Crystal; Symmetry; Method; Remark; Highest-frequency Γ mode without LO–TO splitting [cm⁻¹]; measured
cubic Ag7In; Fm-3m, cubic; r²SCAN; without LO-TO splitting; 165; -
triclinic TiTaV2O6; P1, triclinic; r2SCAN+U; without LO-TO splitting; 702; -
tetragonal MnScWO6; P4_2nm, tetragonal; r2SCAN+U; "has imaginary modes; without LO-TO splitting"; 855; -
rhombohedral HfS2; R-3m, rhombohedral; r2SCAN+rVV10; without LO-TO splitting; 335; HfS2 (P-3m1): highest zone-centre phonon 338 cm⁻¹ (Raman at room temperature)